DFT-PBE gives body-centered cubic Mo (110) (17.9 Å thick film) a work function Φ of 4.54 eV. Measurements on it find a work function of 4.95 eV ((110) face).
HSE06@PBE predicts that the (11-20) surface of LaYO3 in P3m1 (5.7 Å film) has an IP of 5.02 eV.
DFT (r2SCAN) gives Cd₆S₃TeSe₂ in P31m (remark: doubtful: it includes the strain energy of another functional's geometry) an enthalpy of formation of -0.72 eV atom⁻¹.
WC predicts that C substituting for N in rock-salt HfN in Fm-3m (1 in 16) has a N(E) within ~0.4 eV of E_F of 0.289 states/eV per atom.
rSCAN predicts that a (0001) film of Sc₂O₃ (≈7 Å thick, O → S substitution at the outermost O sites) (remark: doubtful) has a work function Φ of 5.78 eV.
PBE+D3 predicts that InGaP₂ (112̄0) in P3m1 (4.0 Å thick film) (remark: doubtful: it includes the strain energy of another functional's geometry) has an E_surf of 0.64 J/m2.
DFT (r2SCAN) predicts that C54 TiGe₂ (100) (11.2 Å thick film) has an E_surf of 1.52 J/m2.
DFT-PBE predicts that TaSiC₂ in P3m1 (ε_biaxial = +1.5%, strain plane (0001) in the ordered-cell basis) has a N(E) within ~0.4 eV of E_F of 0.244 states/eV per atom.
DFT-PBE gives Si₂GeC in P4̄m2 a theoretical density of 3.825 g/cm3, an average nearest-neighbour interatomic distance of 2.078 Å, a mean bond length at the Ge site for 4-fold coordination of 2.330 Å and a mean bond length at the C site for 4-fold coordination of 1.995 Å.
SevenNet-0+D3(BJ) (machine-learned potential) predicts that a V_Ni (q = 0) center in a sheet of NiGa₂S₄ (28-atom host supercell, chemical potentials taken from the elemental phases) has a formation enthalpy of 1.13 eV.
RPBE predicts that the (100) surface of ZrTiO4 in Pmma (7.8 Å film) has a conduction band minimum below the vacuum level of 4.09 eV.
DFT-PBE predicts that a neutral N vacancy (next to 3 Al and 1 In) in InAlN2 in P3m1 (under +1.5% of biaxial strain in the (0001) plane (on the ordered crystal's own axes), 36-atom cell) has a computed widest DOS gap near the Fermi level E_F of 1.385 eV and a computed ε(lowest unoccupied) − ε(highest occupied) of 0.000 eV. Experimentally, Al0.5In0.5N (alloy, wurtzite, P63mc) has an optical gap of 2.56 eV (film, sputtered on sapphire, degenerate n-type 10^20-10^21 cm-3, Burstein-Moss shifted).
DFT (r2SCAN) predicts that an Au_Ag center in CsCl-type ScAg (1/16 substitution) has a cell length a of 3.416 Å, a mean distance between the dopant and its 8 nearest neighbours of 2.927 Å and an atomic volume change ΔΩ/Ω_0 of -0.200 %.
DFT (LDA) gives a Hf_Si center in Ge₃Si₃N₈ in R3 (1/6 substitution) a computed widest DOS gap near the Fermi level E_F of 2.365 eV and a computed ε(lowest unoccupied) − ε(highest occupied) of 2.365 eV.
MACE-MPA-0 (machine-learned potential) gives SrPbZrRuO₆ in I4̄ an atomic volume of 13.6 Å^3/atom.
PBE0@PBE predicts that Ge₅SSeTe₃ (010) in Cm (4.1 Å thick film) has a conduction band minimum below the vacuum level of 3.43 eV.
optB88-vdW gives HfZrO₄ in P4̄m2 a computed widest DOS gap near the Fermi level E_F of 4.167 eV and a computed ε(lowest unoccupied) − ε(highest occupied) of 4.167 eV.
optB86b-vdW predicts that a Sb_Se center in W₂S₃Se in P3̄m1 (1/6 substitution) (remark: doubtful: it includes the strain energy of another functional's geometry) has an energy of substitution of 2.21 eV.
PET-MAD-S 1.6 (machine-learned potential) gives K₂WO₄ in C2/m an atomic volume of 18.2 Å^3/atom. As measured, K2WO4 (C2/m) has a volume of 18.36 Å³/atom (diffraction).
hybrid DFT (HSE06) predicts that P substituting for S (site 1 of 3) in Cd4ZnS3Se2 in Cm (1 in 9) has a computed widest DOS gap near the Fermi level E_F of 1.445 eV and a computed ε(lowest unoccupied) − ε(highest occupied) of 0.000 eV.
DFT (r2SCAN) predicts that O substituting for N (site 4 of 4) in MgZnSi2N4 in Pc (1 in 16) has a computed widest DOS gap near the Fermi level E_F of 3.416 eV and a computed ε(lowest unoccupied) − ε(highest occupied) of 0.000 eV.
PBE0@PBE gives LiInSe₂ (010) in Pna2₁ (12.8 Å thick film) a computed energy band gap of 3.34 eV. In experiments on bulk LiInSe2 (Pna21), the band gap is 2.83 eV (298 K).
r²SCAN+rVV10 gives TiTaNbAl₉ in Cm a N(E) within ~0.4 eV of E_F of 0.255 states/eV per atom.
DFT-PBEsol gives Ba₄Si₅Ge₃ in C2 a theoretical density of 4.868 g/cm3, an average nearest-neighbour interatomic distance of 2.695 Å, a cell length a of 6.583 Å, a b lattice parameter of 14.28 Å, a cell parameter along the c axis of 6.586 Å and a lattice parameter β (conventional cell) of 90.69 °.